Simulation summary

At the r²SCAN level, HfSiC2 [R3m] shows a lattice parameter a of 3.299 Å and a lattice constant c of 16.68 Å.
According to PBE, monoclinic Mn2AlSb(001) surface [P21] (14.8 Å film) has a mean NN distance of 2.566 Å, a z_max − z_min of the slab's atomic positions of 14.23 Å and a smallest interatomic separation of 2.515 Å.
According to PBEsol, orthorhombic MoS3 [Imma] has a lattice parameter a of 6.775 Å, a lattice constant b of 8.038 Å and a lattice constant c of 5.456 Å.
According to LDA, hexagonal YH3O3 [P63/m] has an atomic volume of 8 A^3/atom. When it is measured, the volume is 8.59 Å³/atom (diffraction).
According to PBEsol, a neutral Zn vacancy (site 4 of 6) in Zn6S5Se [P3m1] (36-atom cell) has a M_tot per cell of 0.000 Bohr magnetons and a max. atomic spin moment ms of 0.000 Bohr magnetons.
According to PBE0@PBE, rhombohedral GaTaC2(11-20) surface [R3m] (6.9 Å film) has a computed bandgap of 2.0 eV.
At the r²SCAN level, orthorhombic Ni2CuSn [Ama2] shows an electronic DOS in a window of about ±0.2 eV centered on the Fermi energy of 0.553 states/eV per atom.
According to MACE-MPA-0 (machine-learned potential), the neutral point defect V_P in monoclinic Ga2PAs [Cm] (under -0.75% of biaxial strain in the (11-20) plane ({110} on the underlying cubic axes), 36-atom cell, from the pure elements) has a formation energy of 2.4 eV.
According to PBE, the point defect Al_Ge in pyrochlore Y2Ge2O7 [Fd-3m] (1 in 8) has a M_tot per cell of 1 Bohr magnetons and a max. atomic spin moment ms of 0.062 Bohr magnetons.
At the r²SCAN level, the neutral point defect B_i in orthorhombic Co2Ni2Si7Ge [Fmm2] (24-atom cell, from the pure elements) shows a formation energy of 3.6 eV.
At the r²SCAN level, monoclinic IrNi2CuPtAl5 [Cm] shows an atomic volume of 14 A^3/atom.
At the PBEsol level, the neutral point defect V_Sn in rhombohedral GeSnSSe [R3m] (28-atom cell, from the pure elements) (remark: doubtful) shows a formation energy of 0.9 eV.
According to revTPSS, titanium-site vanadium in C54 TiSi2 [Fddd] (8.33% V) has an electronic DOS in a window of about ±0.4 eV centered on the Fermi energy of 0.346 states/eV per atom.
At the PBEsol level, the point defect Sr_Ce in hexagonal MgCePd [P-62m] (11.1% Sr) shows a lattice parameter a of 7.498 Å, a lattice constant c of 4.063 Å, a mean dopant–neighbour distance over the 11 closest atoms of 3.275 Å and a relative variation of the volume per atom of 1.166 %.
At the PBE level, the point defect Al_Zn (9-fold site) in rhombohedral Zn5In [R32] (1 in 20) (remark: doubtful) shows a substitution energy E_sub of 0.3 eV.
At the GFN1-xTB (tight binding) level, cubic Be4TeSe3 [P-43m] shows a ΔE_mix vs. F-43m BeTe and F-43m BeSe of 36.10 meV/atom.
At the PET-OMAD-S+D3(BJ) (machine-learned potential) level, a sheet of Bi2Te3 [R-3m] (2 layers) shows a cleavage energy Ecl of 0.7 J/m².
At the vdW-DF level, the neutral point defect V_Al in AlSb (32-atom cell) shows a computed widest DOS gap near the Fermi level EF of 1.100 eV and a computed highest occupied to lowest unoccupied eigenvalue gap of 0.000 eV. Measurements on undoped AlSb (sphalerite, F-43m) find a band gap of 1.6 eV (298 K).
At the LDA+U level, the point defect Al_Zn (4-fold site) in tetragonal spinel Zn2TiO4 (1 in 8) (remark: doubtful) shows a M_tot per cell of 1 Bohr magnetons and a max. atomic spin moment ms of 0.441 Bohr magnetons.
At the optB88-vdW level, TiWSi4 [F222] shows an electronic DOS in a window of about ±0.2 eV centered on the Fermi energy of 0.328 states/eV per atom.
According to revPBE+D3(BJ), an atomically thin sheet of rhombohedral Bi2SSeTe [R3m] (3 layers) (remark: doubtful) has an electron affinity of 5.5 eV.
At the PBE+D3(BJ) level, an atomically thin sheet of monoclinic PtSSe [P21/m] (1 layer) shows a mean NN distance of 2.430 Å, a thickness d from the bottommost to the topmost atom of 2.667 Å, a lattice parameter a of 3.617 Å and a lattice constant b of 6.271 Å.
According to WC, the (001) surface of TiTa2Si6 [C222] (13.2 Å film) has a work function Φ of 4.0 eV.
At the PBE level, the (100) surface of Pt2GeSi [Pmn21] (5.4 Å film) (remark: doubtful: it includes the strain energy of another functional's geometry) shows a surface energy σ of 1.3 J/m².